We ran r2SCAN meta-GGA on a B substitutional on Sn in α-PbO2-type tin dioxide in No. 60 (1 in 8) and found that its a-axis length is 4.599 Å, its unit-cell edge length b is 5.826 Å, its length of lattice vector c is 5.183 Å, its average of the 6 shortest interatomic distances from the doping site is 2.070 Å and its relative change in mean atomic volume is -2.606 %. When ordered Cd0.4Hg0.6S0.4Te0.6 in No. 160 is calculated with r2SCAN meta-GGA, the a-axis length is 4.458 Å, the length of lattice vector c is 54.56 Å, the crystal density is 6.755 g/cm^3, the nearest-neighbor distance averaged over all atoms is 2.683 Å and the shortest interatomic contact is 2.535 Å. When Fe substituting for Pb in α-PbO2 in Pbcn (25% Fe) is calculated with r2SCAN meta-GGA, the a-axis length is 4.918 Å, the unit-cell edge length b is 5.787 Å, the length of lattice vector c is 5.265 Å, the average of the 6 shortest interatomic distances from the doping site is 1.885 Å and the relative change in mean atomic volume is -9.201 %. We ran r2SCAN meta-GGA on F substituting for O in Hg2OCl in P-1 (1 in 8) and found that its a-axis length is 6.098 Å, its unit-cell edge length b is 6.857 Å, its length of lattice vector c is 9.568 Å, its average of the 4 shortest interatomic distances from the doping site is 2.521 Å and its relative change in mean atomic volume is 2.778 %. We ran r2SCAN+D3(BJ) on W2Mo2S5Se3 in Cm and found that its a-axis length is 25.99 Å, its unit-cell edge length b is 3.216 Å, its length of lattice vector c is 5.566 Å and its β (conventional cell) is 101.9 deg. We ran r2SCAN meta-GGA on Ti substituting for V (next to 6 Al and 6 V) in V5Al4 in I4/mmm (1 in 15) and found that its a-axis length is 8.691 Å, its length of lattice vector c is 3.395 Å, its average of the 12 shortest interatomic distances from the doping site is 2.751 Å and its relative change in mean atomic volume is 1.011 %. We ran r2SCAN meta-GGA on a Bi substitutional on Te in CdAlSbTe in No. 160 (1 in 7) and found that its a-axis length is 4.453 Å, its length of lattice vector c is 22.44 Å, its average of the 4 shortest interatomic distances from the doping site is 2.797 Å and its relative change in mean atomic volume is 0.421 %. We ran r2SCAN meta-GGA on Cr substituting for Pb (6-fold site) in Pb3O4 in P42/mbc (1 in 12) and found that its a-axis length is 8.803 Å, its length of lattice vector c is 6.477 Å, its average of the 6 shortest interatomic distances from the doping site is 1.949 Å and its relative change in mean atomic volume is -4.474 %. Measurements on CeRuSiH (P4/nmm) find a = 4.18, c = 7.512 Å. When CeRuSiH in No. 129 is calculated with DFT (PBEsol), the a-axis length is 4.128 Å, the length of lattice vector c is 7.031 Å, the crystal density is 7.491 g/cm^3, the nearest-neighbor distance averaged over all atoms is 2.383 Å and the shortest interatomic contact is 2.382 Å. We ran DFT (PBEsol) on RuCo2Cu in No. 123 and found that its a-axis length is 3.631 Å and its length of lattice vector c is 3.517 Å. We ran r2SCAN meta-GGA on an As substitutional on S (next to 2 Ac, 1 La and 3 Rb) in Rb2AcLaS4 in No. 10 (1 in 16) and found that its a-axis length is 7.642 Å, its unit-cell edge length b is 4.378 Å, its length of lattice vector c is 8.132 Å, its average of the 6 shortest interatomic distances from the doping site is 3.269 Å and its relative change in mean atomic volume is 1.041 %. When a Cu substitutional on Fe in FeAl2 in No. 123 (1 in 8) is calculated with DFT (PBEsol), the a-axis length is 4.128 Å, the length of lattice vector c is 2.634 Å, the average of the 10 shortest interatomic distances from the doping site is 2.506 Å and the relative change in mean atomic volume is 0.402 %.